Simulation summary

Crystal & Symmetry & System & Functional & Mean atomic volume [Å³/atom] & experimental value \\
\hline
fcc Pt & - & - & r2SCAN & 15.3 & volume 15.08 Å³/atom (diffraction) \\
C40 CrSi2 & P6222 & at 15 GPa & LAK & 11.0 & CrSi2 (P6422) at ambient pressure: volume 12.02 Å³/atom (diffraction) \\
In₂SnI₄ & C2/m, #12 & pressurized to 1 GPa & PET-OMAD-S (machine-learned potential) & 34.7 & - \\
InGa₃As₃N & Pm, #6 & - & r2SCAN & 20.7 & - \\